Task: estimate the PBE result for body-centered cubic Mo.
Answer: mean atomic volume 16 Å³/atom
When Mo (Im-3m) is measured, the volume is 15.59 Å³/atom (diffraction).

Task: estimate the PBEsol result for PbSi3C2Ge2 (space group Pm).
Answer: DOS near EF (about ±0.4 eV) 0.207 states/eV per atom

Q: What does r²SCAN give for RbMn₃NbO₉ (space group Pmn2₁)?
A: The calculated band gap on the k-point mesh, which may exceed the true gap (0 if below 0.1 eV) is 0.00 eV.

Task: estimate the PET-OMat-S (machine-learned potential) result for Ti2Ru3Al3 (space group P-4m2) (+0.8% biaxial strain in the (100) plane).
Answer: mean atomic volume 15 Å³/atom

Task: estimate the SevenNet-l3i5 (machine-learned potential) result for CoNiGeSi (space group P2₁) (+0.8% biaxial strain parallel to (001)).
Answer: mean atomic volume 12 Å³/atom

Q: What does LDA give for Fe₂Co₂Mn (space group I4mm)?
A: The mean atomic volume is 10 Å³/atom.

Task: estimate the PET-MAD-S 1.6 (machine-learned potential) result for hexagonal YSi₂.
Answer: mean atomic volume 19 Å³/atom
As measured, it has a volume of 17.71 Å³/atom (diffraction).

Q: What does PBEsol give for Pb₂ZrTiO₆ (space group Pmm2)?
A: The mean atomic volume is 14 Å³/atom.

Q: What does PBEsol give for CsCl-type FeAl?
A: The mean atomic volume is 12 Å³/atom.
In the lab, FeAl (Pm-3m) shows a volume of 12.32 Å³/atom (diffraction).

Task: estimate the PBEsol result for ScCrH2 (space group Pmmm) (+1% uniaxial strain along [001]).
Answer: net magnetic moment μ 0.5 μB/atom

Q: What does GFN1-xTB (tight binding) give for W₄SSe₇ (space group P3m1)?
A: The directionally averaged hole effective mass (harmonic mean) is 0.884 mₑ.

Task: estimate the PBE result for PtNiGeSi (space group Pmn2₁) (+2% uniaxial strain parallel to [010]).
Answer: mean atomic volume 15 Å³/atom

Q: What does PBE+D3(BJ) give for ZnAl₂SiO₆ (space group P3̄m1)?
A: The formation energy is -2.4 eV/atom.

Task: estimate the PET-OMat-S (machine-learned potential) result for Sc2InN3 (space group C2/m) (+1.5% uniaxial strain along [001], other dimensions held).
Answer: E_strained − E_unstrained 2.804 meV per atom and uniaxial stress (tension positive) 4.911 GPa

Q: What does AM05 give for Zn₂SSe (space group Ima2)?
A: The formation energy is -0.7 eV/atom.

Task: estimate the r2SCAN+rVV10 result for Sn₃SiO₈ (space group Pmmm) (+2% biaxial strain parallel to (010)).
Answer: electron band mass 0.20 mₑ

Task: estimate the HSE06@PBE result for LiF (space group Pm3̄m) (pressure: 6 GPa).
Answer: calculated VBM–CBM gap 10.7 eV
When LiF (Fm-3m) at ambient pressure is measured, the band gap is 14.2 eV (bulk).

Task: estimate the GFN1-xTB (tight binding) result for Ga₄SbP₃As₂ (space group Cm) (remark: without LO-TO splitting).
Answer: highest phonon wavenumber at q = 0 (without LO–TO splitting) 341 1/cm

Task: estimate the PET-MAD-S 1.6 (machine-learned potential) result for hexagonal GaP.
Answer: formation energy -0.5 eV/atom
Measurements on GaP (sphalerite, F-43m) find a formation enthalpy of -0.538 eV/atom (298 K, from cell with red phosphorus, emf).

Q: What does PW91 give for Ru₃Ir₂Co (space group P3̄m1) (+0.75% uniaxial strain parallel to [0001])?
A: The DOS near EF (about ±0.2 eV) is 1.064 states/eV per atom, the spin polarization near EF is -9.39 % and the max. atomic spin moment ms is 1.353 μ_B.

Q: What does PBE give for a sheet of CuTe?
A: The unit cell dimension a is 3.245 Å, the lattice parameter b is 4.054 Å, the ⟨dNN⟩ is 2.611 Å, the geometric thickness (center to center of the outermost atoms) is 3.841 Å, the shortest Te–neighbor distance in the first coordination shell is 2.611 Å and the longest Te bond length in the first coordination shell is 2.729 Å.

Task: estimate the PBEsol result for cubic SrTiO₃ (space group Pm3̄m) (+0.8% biaxial strain parallel to (110)).
Answer: E_strained − E_unstrained 1.568 meV per atom and ⟨σ∥⟩ (tension positive) 2.926 GPa

Task: estimate the PBEsol result for Li₂MgMn₃O₈ (space group R3̄m) (-1.2% uniaxial strain parallel to [0001]).
Answer: unit cell dimension a 5.717 Å, c-axis length 14.33 Å, density 4.065 g/cm3, ⟨dNN⟩ 1.907 Å, shortest Mn–neighbor distance in the first coordination shell 1.887 Å and longest Mn bond length in the first coordination shell 1.937 Å

Task: estimate the PBE result for antiperovskite MgCo₃C.
Answer: DOS near EF (about ±0.2 eV) 0.660 states/eV per atom, spin polarization near EF -54.79 % and max. atomic spin moment ms 0.386 μ_B

Task: estimate the r²SCAN result for Cu (space group Fm3̄m).
Answer: DOS near EF (about ±0.2 eV) 0.283 states/eV per atom, avg. Fermi velocity vF 11.54 10⁵ m/s, Voigt–Reuss–Hill shear modulus 57.30 GPa, isotropic Young's modulus in the Voigt–Reuss–Hill (VRH) scheme 153.9 GPa, stiffness matrix element C11 200.9 GPa and stiffness matrix element C12 144.6 GPa
Experimentally, Cu (Fm-3m) has a shear modulus of 48 GPa (fcc), a Young's modulus of 124 GPa (fcc), a C11 of 168.3 GPa (single crystal, 298 K) and a C12 of 121.4 GPa (single crystal, 300 K).

Q: What does r2SCAN+rVV10 give for PbHgS₂ (space group R3m)?
A: The electron band mass is 0.26 mₑ.

Q: What does r²SCAN give for Mg5CuO6 (space group Cmmm) (at 5 GPa)?
A: The DOS near EF (about ±0.4 eV) is 0.097 states/eV per atom, the spin polarization near EF is -71.04 % and the max. atomic spin moment ms is 0.613 μ_B.

Task: estimate the PBE result for PtNi₃Al₄ (space group Pm) (+3% uniaxial strain parallel to [010]).
Answer: DOS near EF (about ±0.2 eV) 0.378 states/eV per atom, E_strained − E_unstrained 7.212 meV per atom and uniaxial stress (tension positive) 5.715 GPa

Q: What does LDA give for AgAl (space group Cmmm) (at 2.5 GPa)?
A: The mean atomic volume is 16 Å³/atom.
Experiment gives AgAl (R-3m) at ambient pressure a volume of 17.18 Å³/atom (diffraction).

Q: What does PBE give for MnFeNi (space group Cm) (uniaxial [010] strain of +1.5%, laterally clamped)?
A: The net magnetic moment μ is 0.0 μB/atom.

Q: What does HSE06 give for Sn₄SSeTe₆ (space group Pm) (remark: doubtful: the cells may differ in a second way, such as a distortion that only some of them made, so their differences needn't come from the stated change)?
A: The calculated VBM–CBM gap is 0.0 eV.

Task: estimate the r²SCAN result for HfSiO₄ (space group Fmmm) (-0.8% uniaxial strain parallel to [010]).
Answer: electron band mass 0.75 mₑ